First-principles data

Task: estimate the PBEsol result for MgZnSiAl₂ [I4mm, no. 107].
Answer: cell volume per atom 17.6 Å³ per atom

Task: estimate the r2SCAN result for LaScAl2O6 [Imm2] (+1.6% biaxial strain in the (001) plane).
Answer: cell volume per atom 10.5 Å³ per atom

Q: What does rev-vdW-DF2 give for 1T-HfTe2 [P-3m1] (-1.6% uniaxial strain along [11-20])?
A: The cell volume per atom is 29.5 Å³ per atom.

Task: estimate the BLYP result for InGaZnO₄ [R3m, no. 160].
Answer: cell volume per atom 12.6 Å³ per atom

Task: estimate the PET-OMat-S (machine-learned potential) result for In₅Ga₂As₂Sb₅ [R3m, no. 160] (at 1 GPa).
Answer: cell volume per atom 32.0 Å³ per atom

Task: estimate the PBEsol result for Ga4Al2As3Sb3 [P3m1].
Answer: cell volume per atom 25.8 Å³ per atom

Task: estimate the HSE06 result for Ni5In2 [Cccm].
Answer: cell volume per atom 13.3 Å³ per atom

Task: estimate the PBEsol result for YZnSn [P6₃/mmc, no. 194].
Answer: cell volume per atom 21.7 Å³ per atom

Task: estimate the PBEsol result for Cu2HgAl2S5 [Cm].
Answer: cell volume per atom 19.5 Å³ per atom

Task: estimate the r2SCAN+rVV10 result for Sb2AgTe4 [P3m1].
Answer: cell volume per atom 31.5 Å³ per atom

Task: estimate the r2SCAN result for La₂P₄O₈BrCl [I4/mmm, no. 139].
Answer: cell volume per atom 14.2 Å³ per atom

Q: What does PBEsol give for Ru₃CoNiAl₅ [P4mm, no. 99] (at 12 GPa)?
A: The cell volume per atom is 11.9 Å³ per atom.

Task: estimate the PET-MAD-S 1.6 (machine-learned potential) result for CdCuZn2O4 [P2/m].
Answer: cell volume per atom 10.6 Å³ per atom

Q: What does r2SCAN give for Al₂PSb [Fdd2, no. 43] (ordered variant in I4̄2d)?
A: The cell volume per atom is 24.6 Å³ per atom.

Task: estimate the MACE-MPA-0 (machine-learned potential) result for CoGa₂Al₆ [P6̄2m, no. 189].
Answer: cell volume per atom 15.7 Å³ per atom

Q: What does PBEsol give for V₂Os [P3̄m1, no. 164]?
A: The cell volume per atom is 13.2 Å³ per atom.

Task: estimate the PBEsol result for PdCoNi₂Si₈ [R3̄m, no. 166] (at 6 GPa).
Answer: cell volume per atom 13.1 Å³ per atom

Task: estimate the GFN1-xTB (tight binding) result for NbW₇ [P4/mmm, no. 123].
Answer: cell volume per atom 16.7 Å³ per atom

Q: What does r2SCAN give for Ca₄MgCdP₂As₂ [Cm, no. 8] ((001) in-plane biaxial strain of -0.5%)?
A: The cell volume per atom is 24.5 Å³ per atom.

Q: What does EAM (force field) give for Cu₄Al [P2₁3, no. 198]?
A: The cell volume per atom is 12.7 Å³ per atom.

Q: What does HSE06+D3 give for TlInCl₆ [C2, no. 5] ((001) in-plane biaxial strain of -1.2%)?
A: The cell volume per atom is 28.2 Å³ per atom.

Q: What does r2SCAN give for Na₃VTe₄ [R3m, no. 160] (at 4.5 GPa)?
A: The cell volume per atom is 26.4 Å³ per atom.

Task: estimate the MACE-MPA-0 (machine-learned potential) result for HgCoC4N4Se4 [I-4].
Answer: cell volume per atom 23.8 Å³ per atom
Measurements on it find a volume of 21.00 Å³/atom (213 K, diffraction).

Task: estimate the PBEsol result for BaLuCuS₃ [Cmcm, no. 63].
Answer: cell volume per atom 21.5 Å³ per atom